Computed values

Bi2Sb2Se3Te3 (Cm), nanosheet, 2 layers thick; r²SCAN+rVV10 (remark: doubtful); VBM depth below vacuum: 5.68 eV
rock-salt lead(II) telluride (110) surface, slab thickness = 13.9 Å; DFT-r2SCAN; VBM depth below vacuum: 4.97 eV; vs experiment: PbTe (Fm-3m): ionisation energy = 5 eV (photoemission threshold)
InGa2N3 (100) surface (Cmc2_1), slab thickness = 5.0 Å; DFT-PBE; VBM depth below vacuum: 5.90 eV
orthorhombic germanium monosulfide, nanosheet, 3 layers thick; PBE0@PBE; VBM depth below vacuum: 5.57 eV; vs experiment: GeS (orthorhombic layered, Pnma): ionisation energy = 5.74 eV (XPS)
In2AlPSb2 (Imm2), (010) surface, 11.0 Å film; LAK; VBM depth below vacuum: 4.65 eV
KO3Br (11-20) surface (R3m), slab thickness = 9.1 Å; DFT-r2SCAN; VBM depth below vacuum: 6.81 eV
1T-hafnium disulphide (P-3m1), nanosheet, 2 layers thick; DFT (LDA); VBM depth below vacuum: 6.48 eV
In5PAs3Sb (R3m), (11-20) surface, 8.7 Å film; DFT-PBEsol; VBM depth below vacuum: 4.89 eV